First-principles data

PBE run on L12 Ni3Fe [Pm-3m], -3% biaxial strain in the (001) plane finished: average volume per atom = 10.8 Å^3/atom; vs measured: unstrained Ni3Fe (Pm-3m): volume 11.14 Å³/atom (diffraction)